First-principles data

| crystal | symmetry | system | measured | theory | remark | result |
|---|---|---|---|---|---|---|
| In8As5Sb3 | #6 | +1.5% biaxial strain in the (100) plane | - | PBE | - | ΔE vs. the undeformed cell 3.759 meV atom⁻¹; mean biaxial stress (tension positive) 1.215 GPa |
| Al2O3 | R-3 | +1% uniaxial strain along [0001] | unstrained Al2O3 (R-3c): band gap 9.0 eV | PBE+D3(BJ) | - | calculated smallest valence-to-conduction band gap at the same k-point 5.828 eV |
| Mn3FePd3Ni | Imm2 | -1.5% uniaxial strain along [100] | - | PBEsol | not the ground state | net spin moment 2.0 μB per atom |
| ZrSiC2 | #160 | - | - | PBEsol | - | density ρ 4.521 g cm⁻³; nearest-neighbor distance averaged over all atoms 1.971 angstrom; a 3.287 angstrom; average of the 4 shortest interatomic distances from the Zr site 2.144 angstrom |
| ZrTi | #221 | - | - | PBE | - | volume 20 Å³/atom |
| rock-salt CrN | Fm-3m | - | - | PBE | not the ground state; doubtful | net spin moment 1.3 μB per atom |
| HfGeZr2O8 | #1 | -1.5% uniaxial strain along [100] | - | PBE | - | volume 11 Å³/atom |
| SnGe | #12 | +3% biaxial strain in the (010) plane | - | PBEsol | - | min. optical phonon freq. at Γ (imag. as negative) 50.13 cm-1 |
| ZrSSe | - | nanosheet, +2% biaxial strain in its plane | - | LDA | - | min. optical phonon freq. at Γ (imag. as negative) 115.2 cm-1 |
| KYMo2O6 | #187 | - | - | MACE-MPA-0 (machine-learned potential) | - | min. optical phonon freq. at Γ (imag. as negative) -265.2 cm-1 |
| VW3S8 | Imm2 | - | - | WC | - | N(E) within ~0.4 eV of E_F 0.233 states/eV per atom |
| K2TaNbO6 | #123 | - | - | SevenNet-0 (machine-learned potential) | - | K_0 176 GPa |
| Sb2IrCoO6 | P4mm | - | - | r²SCAN | - | net spin moment 0.4 μB per atom |
| InSbSe3 | #160 | +1.5% biaxial strain in the (0001) plane | - | rVV10 | - | min. optical phonon freq. at Γ (imag. as negative) 43.79 cm-1 |
| calcium | #225 | at 8 GPa | Ca (fcc, Fm-3m) at ambient pressure: bulk modulus 18.4 GPa | WC | - | K_0 41 GPa |
| antimony triiodide | - | nanosheet, -1.6% biaxial strain in its plane | - | LDA | - | calculated smallest valence-to-conduction band gap at the same k-point 2.283 eV |